First-principles data

Formula; Space group; Case; Functional; Remark; Result; experimental value
ZrHf5N6; P-6m2, hexagonal; -; r2SCAN meta-GGA; -; average DOS within approximately ±0.4 eV of the Fermi level 0.220 states/eV per atom; -
PtSnZr2S8; C2/m, monoclinic; -; DFT (PBE); -; average volume per atom 23.3 Å^3/atom; -
Li2AuAlAs2; R3m; (11-20) surface, 8.5 Å film; RPBE; -; IP 3.89 eV; -
C40 TaSi2; P6222; -; DFT (PBE); -; average volume per atom 14.7 Å^3/atom; volume 14.47 Å³/atom (diffraction)
ScGaZnO4; R3m; -; DFT (PBEsol); -; "computed largest energy gap near the Fermi level 2.347 eV; computed energy separation between the highest filled and lowest empty states 2.347 eV"; -
Mo2W2Ta; Fmm2, orthorhombic; -; EAM (force field); -; "G_VRH 121.5 GPa; E_Hill 316.6 GPa"; -
TiS2; I-42d, tetragonal; -; DFT (PBEsol); -; average volume per atom 24.2 Å^3/atom; TiS2 (C2/m): volume 39.12 Å³/atom (diffraction)
Hf3CN2; P-3m1, trigonal; neutral missing Hf atom (next to 6 N), 24-atom simulation cell; r2SCAN meta-GGA; -; "mean radial displacement of the defect's first coordination shell (positive outward) 0.117 Å; maximum host-atom displacement 0.117 Å"; -
ordered Cd0.75Zn0.25Te0.75Se0.25; Amm2, orthorhombic; -; GLLB-SC; -; electron band mass 0.09 m_e; -
ordered MgS0.5Se0.5; Cm, monoclinic; neutral missing Mg atom (site 6 of 6), pure-element reservoirs, 36-atom supercell; PET-OMat-S (machine-learned potential); -; energy of formation 4.96 eV; -
ordered Ge0.5SiSn0.5C; P3m1, trigonal; B atom occupying a C lattice site (next to 3 Si and 1 Sn), substituted fraction x = 1/8; r2SCAN meta-GGA; -; "cell parameter a 3.501 Å; c-axis length 8.878 Å; mean distance between the dopant and its 4 nearest neighbours 2.140 Å; lattice volume change on a per-atom basis 0.973 %"; -
ordered Hf0.5Zr0.5N; P4/mmm, tetragonal; (110) facet, 4.6 Å thin film; DFT (PBE); -; computed bandgap energy 0.00 eV; -
CuBaF4; Cmc21, orthorhombic; (010) facet, 21.4 Å thin film; DFT (PBEsol); doubtful; magnetic moment 0.17 μ_B/atom; -
Mg2CaS3O12; P63/m, hexagonal; -; DFT-LDA; doubtful: it includes the strain energy of another functional's geometry; heat of formation -2.43 eV/atom; -
ordered In0.6Ga0.4P0.6Sb0.3As0.1; Pm, monoclinic; -; rSCAN; doubtful: so small a gap may close between the k-points; computed bandgap energy 0.06 eV; -
Pd2LaSb2; P4/nmm, tetragonal; (100) facet, 4.7 Å thin film; r2SCAN meta-GGA; doubtful: it includes the strain energy of another functional's geometry; surface formation energy 0.71 J/m^2; -
LaMg2In9; P-3m1; -; DFT (PBE); -; "ρ_calc 6.401 g cm⁻³; mean nearest-neighbour distance 3.290 Å; cell parameter a 6.631 Å; c-axis length 8.317 Å; average distance between La and its 12 nearest neighbours 3.380 Å; average distance between Mg and its 12 nearest neighbours 3.325 Å"; -
Ge2ScSbTe5; Cm, monoclinic; (010) facet, 8.9 Å thin film; DFT (PBEsol); -; surface formation energy 0.28 J/m^2; -
ordered In0.5Al0.5P0.5Sb0.5; P3m1, trigonal; Mg atom occupying an In lattice site, 25% Mg doping; DFT (PBE); -; "cell parameter a 4.151 Å; c-axis length 7.265 Å; mean distance between the dopant and its 4 nearest neighbours 2.666 Å; lattice volume change on a per-atom basis -3.016 %"; -
Sn5MgO6; Cm, monoclinic; neutral missing O atom (site 2 of 3), 36-atom simulation cell; PBE+D3(BJ); -; "mean radial displacement of the defect's first coordination shell (positive outward) -0.027 Å; maximum host-atom displacement 0.118 Å"; -
B20 CoSi; P213; (001) surface, 11.0 Å film; DFT (PBEsol); -; surface formation energy 2.26 J/m^2; -
WS2; -; sheet, under +0.5% of biaxial strain in its plane; DFT (PBEsol); -; electron affinity (EA) 3.89 eV; -
ordered YSc2Al0.5In0.5N4; Fmmm, orthorhombic; -; AM05; -; electron band mass 0.24 m_e; -
Tl2O; R-3m, rhombohedral; -; rev-vdW-DF2; -; computed bandgap energy 0.49 eV; -